{"formula": "GeSeS", "sg": "P2₁/c, #14", "xc": "HSE06", "calculated Eg^dir [eV]": 2.94, "calculated Eg (with SOC) [eV]": 2.58}
{"formula": "Li2PO2N", "sg": "Cmc21", "xc": "HSE06+D3", "calculated Eg^dir [eV]": 7.95, "ρ_calc [g/cm^3]": 2.76, "decomposition energy (negative if stable) [meV atom⁻¹]": -5}
{"formula": "CaY₂O₄", "sg": "Pnma, #62", "xc": "HSE06", "calculated Eg^dir [eV]": 5.31}
{"formula": "K₂BaTa₂O₇", "sg": "I4/mmm, #139", "xc": "HSE06", "calculated Eg^dir [eV]": 3.94}
{"formula": "MgScAlO₄", "sg": "P2₁/m, #11", "xc": "HSE06", "calculated Eg^dir [eV]": 6.14}
{"formula": "Sr₂InRuO₆", "sg": "P2₁/c, #14", "xc": "HSE06", "calculated Eg^dir [eV]": 2.66}
{"formula": "InTe₂Se", "sg": "P2₁/c, #14", "xc": "HSE06", "calculated Eg^dir [eV]": 0.94, "calculated Eg (with SOC) [eV]": 0.85}
{"formula": "NaGaSe₂", "sg": "Pna2₁, #33", "xc": "HSE06", "calculated Eg^dir [eV]": 2.92, "calculated Eg (with SOC) [eV]": 2.80}
{"formula": "Ba4Ta2O9", "sg": "P63/m", "xc": "HSE06", "calculated Eg^dir [eV]": 5.62, "calculated Eg (with SOC) [eV]": 5.58}
{"formula": "spinel MgGa₂O₄", "sg": "Fd3̄m, #227", "lab value": "density 5.33 g/cm³ (inverse spinel)", "xc": "HSE06", "calculated Eg^dir [eV]": 5.15, "ρ_calc [g/cm^3]": 5.22, "decomposition energy (negative if stable) [meV atom⁻¹]": 17}
{"formula": "Ba₂AuInO₄", "sg": "P4/mmm, #123", "xc": "HSE06", "calculated Eg^dir [eV]": 3.20}
{"formula": "CuInSnS₄", "sg": "P4₁22, #91", "lab value": "CuInSnS4 (I-4): band gap 1.4 eV (nanostructure, UV-vis absorption); CuInSnS4 (alloy, Fd-3m): band gap 1.58 eV (80 K, photoluminescence)", "xc": "HSE06", "calculated Eg^dir [eV]": 1.92, "calculated Eg (with SOC) [eV]": 1.74}